With r²SCAN+rVV10, we obtain for InGaSeS2 (Cmc21) a theoretical band gap of 1.93 eV.
Calculations on w-aluminum nitride with r²SCANh yield a theoretical band gap of 5.67 eV. Experimentally, it has a band gap of 6.2 eV (2H, 300 K).
With GW (G0W0 from r²SCAN), we obtain for ilmenite-type lithium metaarsenate a theoretical band gap of 6.89 eV.
Calculations on SrMg$_2$N$_2$ (P$\bar{3}$m1) with HSEsol yield a theoretical band gap of 3.03 eV.
Calculations on IrSn (C2/m) with GGA-PBE yield a theoretical band gap of 0.00 eV.
Calculations on Sc$_2$FeOs$_3$ (P6$_3$/mmc) with r²SCAN yield a theoretical band gap of 0.00 eV.
Calculations on U3Fe4Ge4 (Immm) with GGA-PBE yield a theoretical band gap of 0.00 eV.
With HSE, we obtain for C$_3$HS$_5$Br (P1) a theoretical band gap of 1.84 eV.
Calculations on La2NiH6 (P3m1) with HSE yield a theoretical band gap of 1.56 eV.
Calculations on MnCr$_3$V$_3$O$_7$(OH)$_7$ (P1) with r²SCAN+U+rVV10 yield a theoretical band gap of 1.02 eV.
Calculations on CsLuO$_2$ (R3m) with r²SCANh yield a theoretical band gap of 3.85 eV.
Calculations on Ca$_4$Bi$_2$O (I4/mmm) with HSE yield a theoretical band gap of 1.45 eV.
With HSE06+D3, we obtain for bismuth telluride iodide (P6$_3$mc) a theoretical band gap of 1.59 eV. Experiment gives BiTeI (trigonal polar layered, P3m1) a band gap of 0.36 eV (optical spectroscopy).
Calculations on Sm$_4$Fe$_3$GeO$_{12}$ (R$\bar{3}$) with HSE (remark: 4f levels left out) yield a theoretical band gap of 0.00 eV.
Calculations on Ba$_2$La$_2$Th$_2$O$_9$ (C2/m) with HSE yield a theoretical band gap of 5.12 eV.
Calculations on magnesium indium selenide (C2/m) (start: r²SCAN) with GW (G0W0 from r²SCAN) yield a theoretical band gap of 2.38 eV.